VNbS4, two-dimensional structure, in-plane strain: +1%, biaxial
functional: DFT (PBEsol)
density of states within about 0.2 eV of the Fermi energy: 0.830 states/eV per atom
spin polarisation in the vicinity of the Fermi level: -14.14 %
maximum spin magnetic moment on a single atom: 0.345 μB

ordered TiS0.5Se1.5, two-dimensional structure, in-plane uniaxial ε = +1.5%, ⊥ shortest lattice translation, other dimensions kept constant
functional: DFT (PBE)
remark: doubtful
density of states within about 0.2 eV of the Fermi energy: 0.225 states/eV per atom

ZrSiTe [P4/nmm]
functional: DFT (PBEsol)
remark: doubtful
density of states within about 0.2 eV of the Fermi energy: 0.121 states/eV per atom

hexagonal Mn3Ge [P6_3/mmc]
functional: AM05
density of states within about 0.2 eV of the Fermi energy: 1.371 states/eV per atom
spin polarisation in the vicinity of the Fermi level: 54.35 %
maximum spin magnetic moment on a single atom: 1.356 μB
lab value: ordered moment = 2.2 μB (for Mn, give or take 0.1, at 10 K, by polarised neutron diffraction, on a single crystal)

orthorhombic SnTeO5 [Amm2]
functional: rVV10
remark: doubtful
density of states within about 0.2 eV of the Fermi energy: 0.135 states/eV per atom

monoclinic CoPdGe2 [P2_1]
functional: LDA (VWN)
density of states within about 0.2 eV of the Fermi energy: 0.509 states/eV per atom

GePbCSn [P3m1]
functional: DFT (PBEsol)
density of states within about 0.2 eV of the Fermi energy: 0.355 states/eV per atom

hexagonal VSSe [P-6m2]
functional: DFT-LDA
density of states within about 0.2 eV of the Fermi energy: 0.858 states/eV per atom
spin polarisation in the vicinity of the Fermi level: -10.43 %
maximum spin magnetic moment on a single atom: 0.492 μB